Simulation summary

crystal, symmetry, system, functional, average volume per atom [A^3/atom], expt.
Si3Ge2Sn, P3m1, -, DFT (PBE), 24, -
ordered In₀.₅Ga₀.₅As₀.₅Sb₀.₅, Pm, -, PET-MAD-S 1.6 (machine-learned potential), 29, -
ordered Mg₀.₂₅Cd₀.₂₅Zn₀.₅O, P3m1, -2% axial strain in the [1-100] direction, CHGNet 0.3.0 (machine-learned potential), 13, -
Mg₅Cd₂O₇, I4/mmm, -, revPBE+D3(BJ), 11, -
MgMn₅S₃Se₃, P3m1, (10-10) in-plane biaxial strain of +1.5%, MACE-MPA-0 (machine-learned potential), 25, -
chalcopyrite CuAlSe₂, -, -, CHGNet 0.3.0 (machine-learned potential), 22, volume = 21.54 Å³/atom (diffraction)
SrCaSi, Pnma, (001) in-plane biaxial strain of -1%, DFT (r2SCAN), 30, unstrained SrCaSi (Pnma): volume = 30.63 Å³/atom (diffraction)
Sn₂Ge₃C₃, P3m1, -, MACE-MPA-0 (machine-learned potential), 17, -
ordered SrHf₀.₅Zr₀.₅O₃, I4/m, -, MACE-MPA-0 (machine-learned potential), 14, -
Co₁₀NiCu, P3m1, (0001) in-plane biaxial strain of +1.6%, EAM (force field), 11, -
rocksalt SiC, Fm-3m, -, non-SCC DFTB (tight binding), 11, SiC (R3m): volume = 10.33 Å³/atom (diffraction)
Ca2OI2, Cmmm, -, DFT (PBE), 28, -